Benchmark for C12H8O2N4 (C2/m)

### Volume
| source | value | notes |
|---|---|---|
| SevenNet-l3i5+D3(BJ) (machine-learned potential) | 9.818 Å³/atom | calculated |
| rVV10 | 9.438 Å³/atom | calculated |
| r²SCAN+rVV10 | 9.27 Å³/atom | calculated |
| HSE06+D3(BJ) | 9.746 Å³/atom | calculated |
| r²SCAN+D3(BJ) | 9.398 Å³/atom | calculated |
| lab | 9.90 Å³/atom | 173 K, diffraction |